- trigonal TaWMo (P3m1, no. 156): r²SCAN+rVV10 average volume per atom 16 Å^3/atom
- In3P2As (P3m1), +1.5% biaxial strain in the (0001) plane: PET-OMat-S+D3(BJ) (machine-learned potential) average volume per atom 27 Å^3/atom
- trigonal YScInN₃ (P3m1, no. 156): GGA-PBEsol average volume per atom 13 Å^3/atom
- trigonal ZrNbSn₂S₄Se₄ (P3m1, no. 156): rev-vdW-DF2 average volume per atom 24 Å^3/atom
- tetragonal ordered AlP₀.₅As₀.₅ (P-4m2, no. 115): r²SCAN average volume per atom 22 Å^3/atom
- rhombohedral Al₂NP (R3m, no. 160), (0001) biaxial strain, ε = +1.5%: GGA-PBE average volume per atom 16 Å^3/atom
- 4H-ZnS (P6₃mc, no. 186), (0001) biaxial strain, ε = -0.75%: GGA-PBEsol average volume per atom 19 Å^3/atom; vs lab value: unstrained ZnS (4-layer polytype, P63mc): volume 19.81 Å³/atom (diffraction)
- tetragonal Y₂MnCoPb₂ (P-4m2, no. 115): MACE-MPA-0 (machine-learned potential) average volume per atom 24 Å^3/atom
- trigonal PdCr₂RuP₄ (P-3m1, no. 164), (0001) biaxial strain, ε = -1.2%: GGA-PBE average volume per atom 14 Å^3/atom
- Rb5AgTe3 (P-62m): MACE-MPA-0 (machine-learned potential) average volume per atom 50 Å^3/atom
- fcc Ti, at 2 GPa: GFN1-xTB (tight binding) average volume per atom 18 Å^3/atom; vs lab value: Ti (P63/mmc) at ambient pressure: volume 17.66 Å³/atom (diffraction)
- trigonal ordered NbS₀.₅Se₁.₅ (P3m1, no. 156): DFT-LDA average volume per atom 20 Å^3/atom
- orthorhombic InAuO (Cmme, no. 67): GGA-PBE average volume per atom 22 Å^3/atom
- trigonal ordered K₁.₅Na₀.₅CrO₄ (P-3m1, no. 164), (10-10) biaxial strain, ε = +1%: GGA-PBEsol average volume per atom 16 Å^3/atom; vs lab value: unstrained K1.5Na0.5CrO4 (P-3m1): volume 15.96 Å³/atom (diffraction)
- tetragonal PtCuAl₄ (P4/mmm, no. 123), at 2.5 GPa: TPSS average volume per atom 16 Å^3/atom
- orthorhombic AlB₇N₈ (Imm2, no. 44), at 2 GPa: PBE+D3(BJ) average volume per atom 9 Å^3/atom
- orthorhombic TaNbVN₃ (Amm2, no. 38): SevenNet-0 (machine-learned potential) average volume per atom 10 Å^3/atom
- BaSrTi2O6 (P4mm), -1.2% uniaxial strain along [100]: r²SCAN+D3(BJ) average volume per atom 12 Å^3/atom
- Se3As2S11 (P-1), -0.8% uniaxial strain along [001]: PBE+D3(BJ) average volume per atom 22 Å^3/atom
- trigonal GeSi₃C₃Sn (P3m1, no. 156), at 12 GPa: r²SCAN average volume per atom 13 Å^3/atom
- Bi4S3Te3 (Immm), at 2 GPa: PBE+D3(BJ) average volume per atom 27 Å^3/atom
- trigonal HfSiC₂ (P3m1, no. 156), +1% [0001] uniaxial strain: AM05 average volume per atom 13 Å^3/atom
- hexagonal Ni₆BSn₂ (P-62m, no. 189): GGA-PBE average volume per atom 13 Å^3/atom
- orthorhombic ordered Hf₀.₂₅Ti₀.₇₅Si (Pmmm, no. 47): r²SCAN average volume per atom 15 Å^3/atom